Computed values

| formula | symmetry | case | functional | remark | result | lab value |
|---|---|---|---|---|---|---|
| Mg2Y2AgAu3 | I4mm | - | HSE | - | DOS near EF (about ±0.2 eV) 0.468 states/eV per atom | - |
| tetragonal Zn₄As₂IBr | #82 | (100) biaxial strain, ε = +0.8% | DD-r2SCANH | - | computed min. direct gap 2.540 eV | - |
| CaLaPdZn | Amm2 | - | OFR2 | - | DOS near EF (about ±0.2 eV) 0.758 states/eV per atom; average Fermi velocity 3.272 10⁵ m/s | - |
| cubic Ni₃ZnC | #221 | under biaxial strain of +1.6% in the (001) plane, other dimensions fixed | SCAN | - | computed VBM–CBM gap 0.00 eV | - |
| hexagonal Zr₄SiC₂S | #187 | - | HSE | - | DOS near EF (about ±0.2 eV) 0.298 states/eV per atom | - |
| tetragonal Y₄AuZn | #123 | - | HSE | without LO-TO splitting | highest-frequency Γ mode without LO–TO splitting 148 cm-1 | - |
| chalcopyrite copper aluminum disulfide | - | P = 4 GPa | HSE | - | computed VBM–CBM gap 3.06 eV | CuAlS2 (I-42d) at ambient pressure: band gap 3.49 eV (300 K, optical) |
| zinc blende Si₀.₅Ge₀.₅ | - | - | r²SCAN | - | V/N 21.3 Å³ per atom | - |
| trigonal Li₂BaCaAs₂ | #164 | - | GGA-PBEsol | - | V/N 22.9 Å³ per atom | - |
| AsVO4 | I41/amd | - | rSCAN | - | CBM effective mass 0.75 m0 | - |
| SrAcGaO4 | I4mm | - | GGA-PBEsol | - | lowest optical phonon frequency at Γ (imaginary shown as negative) 93.96 cm-1; ε∞ (isotropic average) 4.482; mean long-wavelength refractive index 2.117; refractive index difference ne − no 0.014 | - |
| AgCuAl6 | Fm-3m | - | PET-OMAD-S (machine-learned potential) | - | E_f 0.01 eV/atom | - |